Simulation summary

Within HSE06, double perovskite Ba2NiWO6 (remark: without LO-TO splitting) is found to have a highest zone-center phonon frequency of 833 cm⁻¹. Measurements on it find a highest zone-centre phonon of 816 cm⁻¹ (powder, Raman). SrCu2O2 (I4_1/amd, No. 141) was studied in HSE06 (remark: without LO-TO splitting), where its highest zone-center phonon frequency equals 604 cm⁻¹. Within r²SCAN+U, CrSnSbO6 (P42nm) (remark: without LO-TO splitting) is found to have a highest zone-center phonon frequency of 782 cm⁻¹. La10Bi8O27 (P1, No. 1) was studied in r²SCAN (remark: without LO-TO splitting), where its highest zone-center phonon frequency equals 692 cm⁻¹. delafossite LuAgO2 (R-3m, No. 166) was studied in HSE06 (remark: without LO-TO splitting), where its highest zone-center phonon frequency equals 620 cm⁻¹. Within r²SCAN, petedunnite (CaZnSi2O6) (C2/c) (remark: without LO-TO splitting) is found to have a highest zone-center phonon frequency of 1051 cm⁻¹. Within r²SCANh, ilmenite-type ZnGeO3 (R-3, No. 148) (remark: without LO-TO splitting) is found to have a highest zone-center phonon frequency of 727 cm⁻¹. palmierite-type Sr3(PO4)2 was studied in r²SCAN (remark: without LO-TO splitting), where its highest zone-center phonon frequency equals 1070 cm⁻¹. Experiment gives it a highest zone-centre phonon of 1071 cm⁻¹ (powder, Raman). Within r²SCANh, CuAlTeS (Cc, No. 9) (remark: without LO-TO splitting) is found to have a highest zone-center phonon frequency of 420 cm⁻¹. Within r²SCAN, SbP3O9 (Cc, No. 9) (remark: without LO-TO splitting) is found to have a highest zone-center phonon frequency of 1313 cm⁻¹. Ca3VO6 (Cmc2_1, No. 36) was studied in r²SCAN (remark: without LO-TO splitting), where its highest zone-center phonon frequency equals 865 cm⁻¹. CaThNb2O8 (C2, No. 5) was studied in HSE06 (remark: without LO-TO splitting), where its highest zone-center phonon frequency equals 827 cm⁻¹. CaLaCrTiO6 (Cm) was studied in r²SCAN (remark: without LO-TO splitting), where its highest zone-center phonon frequency equals 773 cm⁻¹. La2Zr2O7 (Fd-3m, No. 227) was studied in HSE06 (remark: without LO-TO splitting), where its highest zone-center phonon frequency equals 747 cm⁻¹. Within r²SCAN+rVV10, Mg4MnSe5 (I-4) (remark: without LO-TO splitting) is found to have a highest zone-center phonon frequency of 298 cm⁻¹. Within r²SCAN+rVV10, K3GdI6 (C2, No. 5) (remark: without LO-TO splitting) is found to have a highest zone-center phonon frequency of 140 cm⁻¹.